Calculated properties

- SnPb7Se4Te4 [Pm]: rev-vdW-DF2 volume 32 Å³ per atom
- HfVS3Te [P3m1]: r2SCAN+rVV10 volume 23 Å³ per atom
- AuCd2InSe4 [Cm]: PBEsol+D3(BJ) volume 26 Å³ per atom
- SrNi2Sb2 [I4/mmm]: HSE12 volume 21 Å³ per atom
- Mg2ZnCdO4 [C2/m]: DFT (PBEsol) volume 10 Å³ per atom
- Cs2NbO3F [I4mm]: LAK volume 19 Å³ per atom
- AuCu2GeTe4 [Aem2]: r2SCAN meta-GGA volume 27 Å³ per atom
- TlSeS [P2_1/c], external pressure of 3 GPa: rev-vdW-DF2 volume 25 Å³ per atom
- Sc5HfAu4 [P4/mmm]: r2SCAN meta-GGA volume 20 Å³ per atom
- rock-salt ZrN [Fm-3m]: vdW-DF volume 13 Å³ per atom; vs experimental value: volume 11.99 Å³/atom (diffraction)
- Mg2GdCu [I4/mmm]: LDA+U volume 19 Å³ per atom
- Ba2CaMoO6 [C2/m]: PET-OMat-S (machine-learned potential) volume 15 Å³ per atom; vs experimental value: Ba2CaMoO6 (Fm-3m): volume 14.71 Å³/atom (diffraction)